formula & space group & system & functional & remark & net magnetic moment μ [μ_B/atom] & measured \\
\hline
La2MnZnAs2S2 & P-4m2 & +1% biaxial strain in the (100) plane & MVS & - & 0.00 & - \\
Pd₈Mn & I4/mmm, tetragonal & - & hybrid DFT (HSE06) & - & 0.81 & - \\
VCrMnGe & F4̄3m, cubic & - & r2SCAN-L & doubtful & 0.50 & - \\
MnNi₅Al & P4/mmm, tetragonal & - & TM & not the ground state & 0.00 & - \\
D03 Fe₃Ge & - & spin-polarized, FM & AM05 & - & 1.29 & Fe3Ge (Fm-3m): saturation moment per atom = 1.323 μB (saturation magnetisation) \\
C₁₀H₂₄Cu₂N₄O₈ & P1̄, triclinic & under 1 GPa & r2SCAN+D4 & not the ground state & 0.04 & - \\
In₂MnHf₂S₆ & C2/m, monoclinic & - & HLE16 & - & 0.45 & - \\
CuZnS₂O₈ & C2/m, monoclinic & +1.5% isotropic strain within the (001) plane & DFT (PBEsol) & - & 0.08 & - \\